{"compound": "Hg4ZnSe4Te", "space_group": "Imm2", "method": "DFT-PBEsol", "mean atomic volume [Å3/atom]": 29}
{"compound": "MgPb₂SnSe₄", "space_group": "#12", "method": "DFT (LDA)", "mean atomic volume [Å3/atom]": 25}
{"compound": "Mo₃AlGa₂Sb₃", "space_group": "#42", "system": "biaxially strained by -1.6% in the (100) plane", "method": "HISS", "mean atomic volume [Å3/atom]": 16}
{"compound": "Ga₄AlInN₄SbP", "space_group": "#8", "method": "SOGGA", "mean atomic volume [Å3/atom]": 15}
{"compound": "diplatinum silicide", "space_group": "#225", "method": "MACE-MPA-0 (machine-learned potential)", "mean atomic volume [Å3/atom]": 16, "experiment": "Pt2Si (I4/mmm): volume 15.49 Å³/atom (diffraction)"}
{"compound": "W2Co", "space_group": "I4/mcm", "method": "DFT-r2SCAN", "mean atomic volume [Å3/atom]": 14}
{"compound": "MgZnO₂", "space_group": "#186", "system": "at a pressure of 6 GPa", "method": "DFT-PBEsol", "mean atomic volume [Å3/atom]": 11}
{"compound": "Li₂MgIn", "space_group": "#225", "method": "LAK", "mean atomic volume [Å3/atom]": 19}